Computed values

At the DFT-r2SCAN level, cubic P3Pd in #204 shows a cell volume per atom of 17.1 Å³ per atom.
According to DFT-HSE06, orthorhombic O5Sc2Ti in #36 has a cell volume per atom of 12.4 Å³ per atom.
At the DFT-HSE06 level, monoclinic MgSe3Zn2 in #9 shows a cell volume per atom of 24.2 Å³ per atom.
As measured, Se2Ta (P63/mmc) has a volume of 21.75 Å³/atom (diffraction). According to r2SCAN+rVV10, 4Ha-Se2Ta has a cell volume per atom of 22.3 Å³ per atom.